crystal  space group  system  functional  remark  result  measured
GeTe2  I4/mmm  -  MACE-MPA-0 (machine-learned potential)  doubtful: it includes the strain energy of another functional's geometry  enthalpy of formation -0.04 eV atom⁻¹  -
stannite CZGeS  -  -  PBEsol  -  enthalpy of formation -0.49 eV atom⁻¹  -
Ca₃GaO  Pm3̄m, cubic  biaxially strained by +0.8% in the (001) plane  TM  doubtful: the k-mesh, or the interpolation on it, may be too coarse  mean atomic volume 21.9 Å³/atom  -
Na₃In₃Se₂S₄  C2/m, monoclinic  -  PET-OMAD-S (machine-learned potential)  -  mean atomic volume 22.0 Å³/atom  -
Ti₂IrRhSb₂  P4̄m2, tetragonal  -  PBEsol  -  G_VRH 64.47 GPa; Young's modulus (Voigt–Reuss–Hill average) 171.1 GPa; highest zone-center phonon frequency of the computed cell 280.7 cm-1; ΔH_mix relative to TiRhSb (F4̄3m) and TiIrSb (F4̄3m) 0.001 meV per atom; ν_H 0.327; v_L (polycrystal) 5.180 km s⁻¹  -
NaLi₃O₂  P4̄m2, tetragonal  -  PBEsol  without LO-TO splitting  ω_max(Γ) 610 cm-1  -
Na₃LiO₂  P4̄m2, tetragonal  -  HSE06  -  calculated direct gap E_g,dir 3.959 eV  -
ScZrPd₆  P4/mmm, tetragonal  -  optB88-vdW  doubtful: it includes the strain energy of another functional's geometry  enthalpy of formation -0.87 eV atom⁻¹  -
In₃Ga₂AlP₆  P4̄m2, tetragonal  -  PBEsol  -  mean atomic volume 22.7 Å³/atom  -
Pd₃In  Pmm2, orthorhombic  -  PBEsol  -  calculated band-gap energy 0.00 eV  -
potassium hexachloroplumbate(IV)  P3̄m1, trigonal  -  PET-OMat-S (machine-learned potential)  without LO-TO splitting  ω_max(Γ) 252 cm-1  -
Y5SbAs4  Immm  -  SevenNet-0 (machine-learned potential)  without LO-TO splitting  ω_max(Γ) 183 cm-1  -
K2NiF4-type calcium orthosilicate  -  +2.4% axial strain along [110] at fixed cross-section  r²SCAN  -  wavenumber of the lowest-lying optical phonon at the Brillouin zone centre (negative if imaginary) 179.2 cm-1; direction-averaged optical dielectric constant 3.496; long-wavelength index of refraction (isotropic average) 1.870  unstrained Ca2SiO4 (larnite): refractive index 1.715 (at 589 nm, single tabulated value)
distrontium silicate  I4/mmm, tetragonal  -  RPA@r2SCAN  -  enthalpy of formation -3.13 eV atom⁻¹  Sr2SiO4 (phase not stated): formation enthalpy -2304.5 kJ/mol (298 K)
Cs₂Na₂ZrS₃Se  P1, triclinic  -  DD-r2SCANH  -  calculated direct gap E_g,dir 5.407 eV  -
Ba₂AlBiO₆  Fm3̄m, cubic  -  SevenNet-0 (machine-learned potential)  -  mean atomic volume 14.1 Å³/atom  -
strontium metaplumbate  R3̄, rhombohedral  -  PBEsol  -  enthalpy of formation -1.79 eV atom⁻¹  SrPbO3 (Pnma): formation enthalpy -949.4 kJ/mol (powder, 298.15 K, isoperibol solution calorimetry in 6M HCl)
Mg₄ZnO₅  R3̄m, rhombohedral  pressure: 3 GPa  PBEsol  -  calculated direct gap E_g,dir 3.502 eV  -
Pd5Sn  C2  -  AM05  -  DOS within ~0.2 eV of E_F 0.628 states/eV per atom  -
r-boron nitride  -  biaxially strained by +1% in the (0001) plane  r2SCAN+rVV10  -  lattice parameter a 2.527 angstrom; c 9.686 angstrom; theoretical density 2.308 g/cm3; mean NN distance 1.459 angstrom; d_min(B–first shell) 1.459 angstrom; distance from boron to the furthest atom in its first coordination sphere 1.459 angstrom  unstrained BN (r-BN, R3m): a = 2.504, c = 10.01 Å; unstrained BN (rhombohedral, R3m): density 2.25 g/cm³
IrSn₂  Fm3̄m, cubic  -  r²SCAN  -  resistivity ρ at 300 K 15.1 μΩ cm  -
NbTa2C2  R-3m  -  PET-OMAD-S (machine-learned potential)  without LO-TO splitting  ω_max(Γ) 630 cm-1  -
Si₂CSn  Fmm2, orthorhombic  biaxially strained by +3% in the (010) plane  SCAN  -  calculated band-gap energy 0.00 eV  -
Au₂P₂SeS₃  P1, triclinic  -  HSE06+D3(BJ)  doubtful  CBM effective mass 0.32 m₀  -
Ge₅Sn  Imm2, orthorhombic  -  GFN1-xTB (tight binding)  -  mean atomic volume 25.4 Å³/atom  -
LaSc₂Ni  P4/mmm, tetragonal  -  PET-OMat-S (machine-learned potential)  without LO-TO splitting  ω_max(Γ) 223 cm-1  -
zinc-blende SiGe  F-43m  +0.5% uniaxial strain along [110]  MACE-MPA-0 (machine-learned potential)  -  energy relative to the unstrained structure 0.190 meV per atom; σ (uniaxial, tension positive) 0.560 GPa  -
scandium orthoarsenate  Cmmm, orthorhombic  -  r²SCAN  -  mean atomic volume 10.6 Å³/atom  -
2H-TaSe2  P63/mmc  +2.25% shear strain between [1-100] and [0001]  r2SCAN+D3(BJ)  -  wavenumber of the lowest-lying optical phonon at the Brillouin zone centre (negative if imaginary) 17.01 cm-1  -
CdHgMg₄S₆  P3m1, trigonal  -  HSE06  -  wavenumber of the lowest-lying optical phonon at the Brillouin zone centre (negative if imaginary) 28.76 cm-1  -
CdMg4O5  I-4m2  +4.5% shear strain between [001] and [100]  PBEsol  -  energy relative to the unstrained structure 4.680 meV per atom; shear stress 2.635 GPa  -
MgBeGe₂P₄  I4̄, tetragonal  -  MS1  -  enthalpy of formation -0.33 eV atom⁻¹  -